DD-r2SCANH run on ZnWO4 (P2/c), +1.2% uniaxial strain along [001] finished: calculated smallest direct gap = 5.048 eV
PET-OMAD-S (machine-learned potential) run on aluminum phosphide (AlP) (No. 36) finished: shear modulus (Hill average) = 40.25 GPa, Young's modulus (Hill average) = 103.8 GPa, highest zone-centre vibration of the computed cell = 431.9 cm⁻¹, Poisson's ratio (Hill average) = 0.290, longitudinal speed of sound in a polycrystal = 7.606 km/s, transverse speed of sound in a polycrystal = 4.139 km/s
DFT (PBEsol) run on MgMoPt6 (No. 123) finished: density of states within about 0.2 eV of the Fermi level = 0.662 states/eV per atom, shear modulus (Hill average) = 111.1 GPa, Young's modulus (Hill average) = 289.7 GPa, elastic constant C11 = 360.5 GPa, elastic constant C12 = 191.2 GPa, elastic constant C13 = 192.2 GPa
WC run on ordered MoGe0.4Si0.6 (No. 123) finished: calculated band gap = 0.00 eV
vdW-DF3-opt1 run on CsCu2BiCl6 (R-3) finished: calculated smallest direct gap = 2.031 eV
DFT (r2SCAN) run on ScGaO2Se (No. 99) finished: static permittivity = 14.3
DFT (PBEsol) run on MgCuAl (No. 74) finished: density of states within about 0.4 eV of the Fermi level = 0.271 states/eV per atom
PET-OMat-S (machine-learned potential) run on LaSc2Ni (P4/mmm) finished: elastic constant C44 = 27.24 GPa, Poisson's ratio (Hill average) = 0.294, longitudinal speed of sound in a polycrystal = 3.962 km/s, transverse speed of sound in a polycrystal = 2.139 km/s, elastic Debye temperature = 250.1 K
DFT (PBEsol) run on CaLa2PtAl3Ge2 (Amm2) (remark: without LO-TO splitting) finished: top optical phonon = 313 cm⁻¹
hybrid DFT (HSE06) run on Y3CuSnSe7 (No. 173), at the lattice parameters of La3CuSnSe7 finished: calculated band gap = 2.28 eV
GFN1-xTB (tight binding) run on Al5P4As (I-4m2) finished: bulk modulus = 69 GPa
mBEEF run on Ba2Cu2CoO2Se2 (No. 139) finished: density of states within about 0.2 eV of the Fermi level = 0.363 states/eV per atom, spin polarisation near the Fermi level = -54.66 %, largest spin moment on one atom = 2.019 μB
TPSS run on Nowotny–Juza lithium zinc nitride finished: volume = 9.8 Å³ per atom [observed: volume = 9.67 Å³/atom (diffraction)]
hybrid DFT (HSE06) run on Pb3Zn2SeTe4 (R3m) finished: calculated smallest direct gap = 1.465 eV, hole mass (harmonic mean over directions) = 0.432 m_e
DFT (LDA) run on Ag3VTe4 (No. 215) finished: volume = 29.0 Å³ per atom
mBEEF run on KAgBr2 (P4/nmm) finished: calculated smallest direct gap = 2.867 eV
hybrid DFT (HSE06) run on Ti5Mo (No. 65), at the lattice parameters of V5Mo (remark: without LO-TO splitting) finished: top optical phonon = 339 cm⁻¹
rigid-ion Morse (force field) run on magnesium aluminate (MgAl2O4) (No. 74) finished: energy relative to the Fd-3m structure = -16.61 meV/atom
PBEsol on HSE06 bands with spin–orbit coupling run on Mg2Si (Fm-3m) finished: electron mobility at 300 K (mean over directions) = 551.3 cm²/(V s), electron mobility at 300 K (in the strained plane, on average) = 551.3 cm²/(V s), electron mobility at 300 K (normal to the strained plane) = 551.3 cm²/(V s), hole mobility at 300 K (mean over directions) = 167.8 cm²/(V s), hole mobility at 300 K (in the strained plane, on average) = 167.8 cm²/(V s), hole mobility at 300 K (normal to the strained plane) = 167.8 cm²/(V s) [observed: electron mobility = 406 cm²/(V s) (single crystal, 8e+16 carriers per cm³, 298 K, Hall mobility, n-type), hole mobility = 70 cm²/(V s) (antifluorite, 298 K)]
DFT (PBEsol) run on Na3VS3Se (No. 160) (remark: without LO-TO splitting) finished: top optical phonon = 483 cm⁻¹
rVV10 run on Ta2Mo2Se5Te3 (No. 156) finished: calculated band gap = 0.00 eV
r2SCAN-L run on monoclinic Cu2SiS3 finished: energy of formation = -0.52 eV per atom
PBEsol+D3 run on SrCa3Cl8 (Pm-3m) (remark: doubtful: it includes the strain energy of another functional's geometry) finished: energy of mixing from SrCl2 and CaCl2 in the Fm-3m structure = 6.224 meV/atom
DFT (PBEsol) run on Bi2SiO5 (Cmc21) finished: static permittivity = 31.0 [observed: static permittivity = 30 (orthorhombic)]